DFT results

[DFT-PBEsol] beta-MoSi2 (space group P6222), +2.4% biaxial strain in the (10-10) plane, other dimensions held (remark: without LO-TO splitting): top zone-centre optical mode = 384 1/cm; vs observed: unstrained MoSi2 (I4/mmm): highest zone-centre phonon 440 cm⁻¹ (Raman scattering)
[evGW0@r²SCAN] Al5P2AsBi2 (space group I-4m2, No. 119): calculated bandgap energy = 1.1 eV
[PBEsol+D4] Na2MgSiSe4 (space group I-42m): bulk modulus K = 33 GPa
[HSE06+D3(BJ)] HgHI (space group P1, No. 1): lowest optical-branch frequency at the BZ center (negative for an imaginary mode) = -62.58 1/cm
[DFT-PBEsol] Ti2HfGeC4 (space group P3m1, No. 156): electron effective mass m* = 0.46 m_0
[DFT-PBEsol] HfSeH2 (space group R3m, No. 160): ΔH_f = -0.8 eV atom⁻¹
[DFT (LDA)] WTiNaKN4 (space group I-4, No. 82) (remark: doubtful: it includes the strain energy of another functional's geometry): ΔH_f = -1.0 eV atom⁻¹
[LDA+U] V2Ba3O8 (space group R-3m, No. 166): calculated smallest valence-to-conduction band gap at the same k-point = 4.115 eV; vs observed: band gap 3.8 eV (powder, diffuse reflectance)
[DFT-HSE06] Cu2ZrSiGe (space group Cmcm, No. 63): calculated bandgap energy = 0.0 eV
[DFT (LDA)] Ti4Zr4BiSb3 (space group Amm2): electronic DOS in a window of about ±0.4 eV centered on the Fermi energy = 0.995 states/eV per atom
[DFT-HSE06] Si2Ge3C (space group Imm2), +1% biaxial strain in the (001) plane (remark: doubtful): calculated smallest valence-to-conduction band gap at the same k-point = 0.616 eV
[RPA@r²SCAN] KInSi (space group P-6m2): ΔH_f = 0.0 eV atom⁻¹
[SevenNet-0 (machine-learned potential)] AlAsO4 (space group Cmmm, No. 65): ΔH_f = -2.0 eV atom⁻¹; vs observed: AlAsO4 (P3121): formation enthalpy -1431.1 kJ/mol (298.15 K)
[WC] In4PAs3 (space group I-42m): ΔH_f = -0.2 eV atom⁻¹
[PET-OMat-S (machine-learned potential)] RbCsHgTe (space group F-43m): bulk modulus K = 11 GPa
[DFT-PBEsol] Ga2BaO4 (space group I41/a, No. 88) (remark: without LO-TO splitting): top zone-centre optical mode = 640 1/cm
[PBEsol0] NH4At (space group Imm2), -2% biaxial strain in the (001) plane: calculated smallest valence-to-conduction band gap at the same k-point = 4.472 eV
[DFT-PBEsol] NiAs-type NbS (space group P63/mmc), +3% biaxial strain in the (10-10) plane: atomic volume = 16 Å³ per atom; vs observed: unstrained NbS (P63/mmc): volume 15.42 Å³/atom (diffraction)
[DFT-PBEsol] Fe3PbGe2 (space group P-6m2): electronic DOS in a window of about ±0.2 eV centered on the Fermi energy = 0.859 states/eV per atom, spin polarization near the Fermi level = -35.34 %, Hill shear modulus = 51.39 GPa, Hill Young's modulus E_H = 136.9 GPa, elastic stiffness coefficient c11 = 241.4 GPa, elastic stiffness coefficient c12 = 121.7 GPa
[SCAN+rVV10] MgLaAg2 (space group R-3m): electronic DOS in a window of about ±0.2 eV centered on the Fermi energy = 0.722 states/eV per atom, average Fermi velocity = 5.021 10⁵ m/s
[HISS+SOC] SBr (space group Aea2, No. 41), 6 GPa: calculated bandgap energy = 2.9 eV
[DFT-HSE06] ordered In0.75Ga0.25As0.75Sb0.25 (space group Pmm2, No. 25): ΔH_f = -0.3 eV atom⁻¹
[PET-MAD-S 1.6+D3(BJ) (machine-learned potential)] SnNaAs (space group P63mc, No. 186): lowest optical-branch frequency at the BZ center (negative for an imaginary mode) = 44.03 1/cm
[r²SCAN+D3(BJ)] ZnFr4P2 (space group R-3m, No. 166): atomic volume = 44 Å³ per atom
[DFT-r2SCAN] Zr3IrZnNiAl3 (space group P-6): intrinsic resistivity at 300 K = 49 micro-ohm cm
[DFT-r2SCAN] WLuSr2O6 (space group C2/m, No. 12): shortest Lu nearest-neighbour distance = 2.176 Å, longest Lu bond length in the first coordination shell = 2.181 Å
[DFT-r2SCAN] GaCoFeCr (space group F-43m, No. 216), with the lattice vectors of CrFeCoSi (remark: doubtful: the cells may be in different spin or electronic states, so their differences needn't come from the stated change): average nearest-neighbor distance = 2.446 Å, ⟨d_NN⟩ (Ga site, 8-fold coordination) = 2.446 Å
[DFT-HSE06] Pd2Pt4Mg2B (space group I4/mmm, No. 139) (remark: doubtful: it includes the strain energy of another functional's geometry): ΔH_f = -0.8 eV atom⁻¹
[PET-MAD-S 1.6+D3(BJ) (machine-learned potential)] PbSi4C5 (space group I-4m2, No. 119): bulk modulus K = 191 GPa
[DFT-r2SCAN] SrInClBr2 (space group P21/m), +1.2% biaxial strain in the (001) plane: a-axis lattice constant = 7.814 Å, lattice parameter b = 4.770 Å, c-axis lattice parameter = 9.372 Å, density ρ = 3.784 g/cm³, average nearest-neighbor distance = 3.046 Å, shortest Sr nearest-neighbour distance = 2.951 Å
[DFT-HSE06] Na2CuRhCl6 (space group R3): ΔH_f = -1.2 eV atom⁻¹
[DFT-r2SCAN] VTaGe (space group Fmmm, No. 69): atomic volume = 16 Å³ per atom